DFT results

silver carbonate (Ag2CO3) in P21/m, No. 11
functional: PET-OMAD-S+D3(BJ) (machine-learned potential)
remark: without LO-TO splitting
highest phonon wavenumber at q = 0 (without LO–TO splitting): 1491 cm^-1

HfZrTi2O8 in P422, No. 89, [110] axis strained uniaxially by -1.5%
functional: PBEsol
strain energy: 1.442 meV/atom
uniaxial stress (+ tensile, − compressive): -2.799 GPa

PtNi2 in P-3m1, No. 164
functional: PBE
heat of formation: 0.00 eV atom⁻¹

lead titanate (PbTiO3) in Amm2, No. 38
functional: LDA
volume: 12.0 Å³ per atom
measured: PbTiO3 (P4mm): volume = 12.67 Å³/atom (158 K, diffraction)